DFT results

Calculations on AlGa3N4 (space group I-42m) (-3% uniaxial deformation along [001]) with GFN1-xTB (tight binding) yield a strain-induced change in total energy of 3.537 meV atom⁻¹ and a uniaxial stress (tension positive) of -2.904 GPa.
Calculations on GdTaSbO (space group P4/nmm) with r2SCAN yield an atomic volume of 20 A^3/atom.
Calculations on hexagonal molybdenum ditelluride with rev-vdW-DF2 yield a softest optical mode frequency at q = 0 (negative if unstable) of 24.75 cm-1, an isotropic average of the lattice thermal conductivity tensor at 300 K of 15.88 W m⁻¹ K⁻¹, a phonon thermal conductivity κph in the plane normal to c at 300 K of 22.54 W m⁻¹ K⁻¹ and an average lattice thermal conductivity of the isotopically pure crystal at 300 K of 16.86 W m⁻¹ K⁻¹. Experiment gives MoTe2 (P63/mmc) a thermal conductivity of 19 W/(m K) (single crystal, in the basal plane, 300 K, beam-offset TDTR).
Calculations on AlZnLu (space group Imma) with PET-OMAD-S (machine-learned potential) yield a bulk modulus K of 82 GPa.
With PBEsol, we obtain for Ca3BaS4 (space group P4/mmm) (external pressure of 2 GPa) a theoretical energy gap of 1.8 eV.
Calculations on Al3Rh4Ti (space group P4/mmm) with PBEsol yield an elastic stiffness constant C33 of 274.2 GPa, an elastic stiffness constant C44 of 109.7 GPa, a ν_VRH of 0.355, a polycrystalline longitudinal elastic wave velocity vl of 6.050 km s⁻¹, an isotropic aggregate VS of 2.864 km s⁻¹ and a Debye temperature derived from elastic moduli of 403.1 K.
With r2SCAN, we obtain for AgGa2Zn5 (space group I4/mmm) an E_f of 0.1 eV per atom.
With PET-OMAD-S (machine-learned potential), we obtain for Ga6InN7 (space group R3m) an atomic volume of 12 A^3/atom.